Calculated properties

| formula | symmetry | case | theory | formation energy per atom [eV atom⁻¹] | measured |
|---|---|---|---|---|---|
| Cu$_4$Sn$_3$Sb | P6$_3$/mmc | - | r2SCAN+rVV10 | 0.0 | - |
| aluminum selenide (Al$_2$Se$_3$) | Cc | - | r²SCAN | -1.0 | formation enthalpy = -566.8 kJ/mol (powder, 298 K, tabulated standard enthalpy of formation) |
| NiPdGe | P4/nmm | - | r²SCAN | -0.4 | - |
| Y$_3$Ge$_4$ | Cmcm | - | r²SCAN | -0.9 | - |
| rhombohedral chromium(III) sulfide | - | - | r²SCAN | -1.0 | Cr2S3 (phase not stated): formation enthalpy = -432.3 kJ/mol (298.15 K) |
| Sc$_3$SiSb | I4/mmm | - | r²SCAN | -0.8 | - |
| NaMgCd$_3$InO$_6$ | C2 | - | r²SCAN | -1.7 | - |
| Sr$_5$Bi$_2$Te$_2$ | R3 | - | r2SCAN+rVV10 | -1.5 | - |
| Sr7CdO8 | Fm-3m | - | r²SCAN | -2.7 | - |
| Fe$_3$Sn | R$\bar{3}$m | - | r²SCAN | 0.1 | - |
| LaPrNi$_8$Ru$_2$ | C222 | - | r²SCAN | -0.1 | - |
| Ni$_{13}$Ir$_8$B$_8$ | Fm$\bar{3}$m | - | r²SCAN | -0.2 | - |
| PdBi3 | I4/mmm | - | LDA | -0.2 | - |
| CaMg$_3$ZnO$_5$ | R3m | - | r2SCAN+rVV10 | -2.7 | - |
| TlW$_3$Te$_3$ | P6$_3$/m | - | r2SCAN+rVV10 | -0.1 | - |
| Al15Ti8NbO40 | Pm | no spin | HSE | -3.1 | - |
| CaGaAlO$_4$ | Imma | - | r²SCAN | -2.8 | - |
| Ag$_{20}$Bi$_2$RhThF$_{32}$ | I$\bar{4}$2m | - | r²SCAN | -1.6 | - |
| Li$_2$CaPr$_2$B$_3$ON$_3$Te$_4$ | C2 | - | r2SCAN+rVV10 | -1.6 | - |
| Ti3Cu16O | P-3 | - | r²SCAN | -0.3 | - |
| Ir2TiAl | I4/mmm | - | OFR2 | -1.0 | - |
| Ni$_2$TlPb$_2$Bi$_4$ | Pmn2$_1$ | - | r²SCAN | 0.0 | - |
| Cs$_8$Zr$_4$Ti$_6$Ge$_6$O$_{35}$Te | P1 | - | r²SCAN | -2.7 | - |
| V$_{15}$OsB$_{16}$ | Pm | - | r²SCAN | -0.9 | - |
| ScRh$_2$In | Fm$\bar{3}$m | - | r²SCAN | -0.9 | - |
| Mg$_{31}$SnTe$_{24}$S$_8$ | Cm | - | HSEsol | -1.1 | - |
| Sn$_6$SiO$_8$ | P6$_3$mc | - | r²SCAN | -1.7 | - |
| Sc$_2$Hf$_3$CO$_2$ | P6$_3$/mmc | - | r²SCAN | -1.7 | - |
| HfTiC | P6$_3$/mmc | - | GGA-PBEsol | -0.6 | - |
| Sr$_4$Ca$_2$Mn$_2$TiGe$_3$O$_{18}$ | P$\bar{3}$ | - | r²SCAN | -2.7 | - |
| UReB$_4$ | Pbam | - | r²SCAN | -0.6 | - |
| K$_2$NaAs | Cmcm | - | HSE | -0.4 | - |